{"formula": "SrSi2", "sg": "P63mc", "xc": "HISS+SOC", "calculated bandgap energy [eV]": 0.00, "experiment": "SrSi2 (P4332): band gap 0.04 eV (polycrystal, electrical transport)"}
{"formula": "Ca2 O3 Ta1", "sg": "C2/m, No. 12", "xc": "HSEsol", "average volume per atom [Å³/atom]": 11.9}
{"formula": "CoSn2", "sg": "I4/mcm", "xc": "DFT-PBEsol", "remark": "without LO-TO splitting", "highest optical phonon frequency at Γ [cm^-1]": 230}
{"formula": "Al3 As5 B1 Ga1", "sg": "R3m, No. 160", "case": "(0001)-plane biaxial strain: -1.5%", "xc": "DFT-PBEsol", "remark": "without LO-TO splitting", "highest optical phonon frequency at Γ [cm^-1]": 634}
{"formula": "Al1 Li2 Se4 Tl1", "sg": "I-4, No. 82", "case": "-3% (001) biaxial strain, out-of-plane dimension fixed", "xc": "DFT-HSE06", "calculated bandgap energy [eV]": 2.46}
{"formula": "Ba1 Pt1 Se6", "sg": "P-1, No. 2", "xc": "PBEsol+SOC", "remark": "doubtful: it includes the strain energy of another functional's geometry", "formation energy from the elements [eV per atom]": -0.52}
{"formula": "CdSe", "sg": "Fm-3m", "xc": "AM05", "D(E) averaged from about 0.2 eV below to about 0.2 eV above EF [states/eV per atom]": 0.316, "Fermi velocity averaged over the Fermi surface [10⁵ m/s]": 4.103}
{"formula": "Br1 I1 Pb1", "sg": "R-3m, No. 166", "case": "(0001)-plane biaxial strain: +1%", "xc": "HSE06+D3", "calculated minimum direct band gap [eV]": 3.027, "strain energy Es [meV/atom]": 0.630, "mean in-plane stress (negative in compression) [GPa]": 0.276}
{"formula": "B1 Pd1 Ti1", "sg": "P-3m1, No. 164", "xc": "DFT-r2SCAN", "density [g cm⁻³]": 7.526, "mean nearest-neighbour distance [angstrom]": 2.238, "cell length a [angstrom]": 2.958, "lattice constant c [angstrom]": 9.612, "Pd-site bond length averaged over the 12 nearest neighbours [angstrom]": 2.866}
{"formula": "Hf3NbC2N2", "sg": "P4mm", "xc": "MACE-MPA-0 (machine-learned potential)", "single-crystal elastic constant C44 [GPa]": 129.9, "VRH Poisson's ratio": 0.263, "longitudinal sound velocity vl (polycrystalline) [km s⁻¹]": 6.332, "polycrystalline transverse sound velocity [km s⁻¹]": 3.589, "Debye temperature ΘD from the average sound velocity [K]": 520.5}
{"formula": "Ga3 Ge2 Ir1 Mg3", "sg": "P-62m, No. 189", "xc": "r2SCAN+SOC", "formation energy from the elements [eV per atom]": -0.32}
{"formula": "GaNbO4 (gallium niobate)", "sg": "C2/m, No. 12", "xc": "HSE06+BSE", "exciton binding energy (lowest direct state) [eV]": 1.003, "lowest bright exciton energy [eV]": 4.669, "index of refraction at 589 nm (excitons included)": 2.154}
{"formula": "ordered Cd0.75Hg0.25SnS", "sg": "Cm, No. 8", "case": "ε_[001] = -1%, uniaxial", "xc": "DFT-HSE06", "D(E) averaged from about 0.4 eV below to about 0.4 eV above EF [states/eV per atom]": 0.153, "strain energy Es [meV/atom]": 0.262, "axial stress under uniaxial loading (tensile positive) [GPa]": -0.295}
{"formula": "MgHfPd", "sg": "P4/nmm", "xc": "DFT-r2SCAN", "average volume per atom [Å³/atom]": 18.4}
{"formula": "Mg1 Si2", "sg": "R-3m, No. 166", "xc": "DFT-PBEsol", "average volume per atom [Å³/atom]": 19.0}
{"formula": "In4Sb3P", "sg": "P-43m", "xc": "mBJ", "reciprocal of the direction-averaged inverse hole effective mass [m_0]": 0.080}
{"formula": "ordered NaLiS0.5Se0.5", "sg": "P4mm, No. 99", "xc": "DFT-PBEsol", "average electron effective mass [m_0]": 0.27}
{"formula": "Cu1 Ta5", "sg": "Cmmm, No. 65", "xc": "optB88-vdW", "average volume per atom [Å³/atom]": 17.3}
{"formula": "Sc2 Se1 Te2", "sg": "Cc, No. 9", "case": "shear strain of +1.5% between the [010] and [001] directions", "xc": "GW (G0W0 from HSE06)", "calculated minimum direct band gap [eV]": 1.749}
{"formula": "CaPb2TeO6", "sg": "C2/m", "xc": "DFT-HSE06", "remark": "without LO-TO splitting", "highest optical phonon frequency at Γ [cm^-1]": 741}
{"formula": "Ag2 Ba2 H2 Se1 Te1", "sg": "P4mm, No. 99", "xc": "HISS+SOC", "K0 [GPa]": 39}
{"formula": "Al2Te3 (aluminum telluride)", "sg": "Cc, No. 9", "case": "0.5 GPa", "xc": "DFT-r2SCAN", "calculated bandgap energy [eV]": 1.85, "experiment": "Al2Te3 (phase not stated) at ambient pressure: band gap 2.4 eV"}
{"formula": "Al1 Cd2 Li1 O4", "sg": "I-42m, No. 121", "xc": "r2SCAN+D3(BJ)-ATM", "remark": "doubtful", "reciprocal of the direction-averaged inverse hole effective mass [m_0]": 2.994}
{"formula": "orthorhombic bismuth(III) sulfide", "case": "(100)-plane biaxial strain: +1.5%", "xc": "MACE-MPA-0+D3(BJ) (machine-learned potential)", "strain energy Es [meV/atom]": 2.906, "mean in-plane stress (negative in compression) [GPa]": 1.245}
{"formula": "perovskite lanthanum lutetium oxide", "case": "(001)-plane biaxial strain: -1%", "xc": "DFT-r2SCAN", "cell length a [angstrom]": 5.949, "lattice parameter b [angstrom]": 8.289, "lattice constant c [angstrom]": 5.867, "density [g cm⁻³]": 8.309, "mean nearest-neighbour distance [angstrom]": 2.233, "min. Lu–1NN distance [angstrom]": 2.195}
{"formula": "CsGaNH", "sg": "P3m1", "xc": "DFT-r2SCAN", "static relative permittivity": 11.2}
{"formula": "ordered Cd0.8Zn0.2Se0.4Te0.6", "sg": "Imm2, No. 44", "xc": "DFT-PBEsol", "GH [GPa]": 16.10, "E_VRH [GPa]": 43.36, "VRH Poisson's ratio": 0.346, "longitudinal sound velocity vl (polycrystalline) [km s⁻¹]": 3.446, "polycrystalline transverse sound velocity [km s⁻¹]": 1.671}
{"formula": "Ca1 Ge2 Ir1 Ru1", "sg": "I-4m2, No. 119", "xc": "DFT-PBEsol", "single-crystal elastic constant C33 [GPa]": 184.4, "single-crystal elastic constant C44 [GPa]": 53.74, "VRH Poisson's ratio": 0.286, "longitudinal sound velocity vl (polycrystalline) [km s⁻¹]": 4.838, "polycrystalline transverse sound velocity [km s⁻¹]": 2.650, "Debye temperature ΘD from the average sound velocity [K]": 337.5}
{"formula": "O4 Pt1 Zn2", "sg": "Cmmm, No. 65", "xc": "DFT-PBEsol", "Debye temperature ΘD from the average sound velocity [K]": 367.4}
{"formula": "Ag1 N1 Ni3", "sg": "Pm-3m, No. 221", "case": "(001)-plane biaxial strain: -3%", "xc": "DFT-HSE06", "average volume per atom [Å³/atom]": 11.0}
{"formula": "Al1 La3 S6", "sg": "P3m1, No. 156", "xc": "PET-OMAD-S+D3(BJ) (machine-learned potential)", "remark": "without LO-TO splitting", "highest optical phonon frequency at Γ [cm^-1]": 355}
{"formula": "1T-HfTe2", "sg": "P-3m1", "case": "at 1 GPa", "xc": "HSE06+D3(BJ)", "frequency of the lowest Γ-point optical mode (negative values denote imaginary frequencies) [cm^-1]": 108.6}